DFT results

In experiments on Ni0.75Pd0.25 (alloy, Fm-3m), the saturation moment per atom is 0.59 μB. At the r²SCAN level, Ni3 Pd1 (P-6m2) shows a magnetization M of 0.6 Bohr magnetons per atom.

In the lab, unstrained As1 Fe1 S1 (P21/c) shows a band gap of 0.78 eV. At the HSEsol level, As1 Fe1 S1 (P2_1/c) (biaxial ε_∥ = -3%, (100) plane) (remark: doubtful) shows a calculated smallest valence-to-conduction band gap at the same k-point of 1.759 eV.

At the PBE level, a free-standing 2D crystal of Se4 V1 W1 (fixed WMoSe4 cell) shows a magnetization M of 0.1 Bohr magnetons per atom.

At the PBE+U level, EuHfS3 (Pnma) shows a formation enthalpy of -2.1 eV per atom.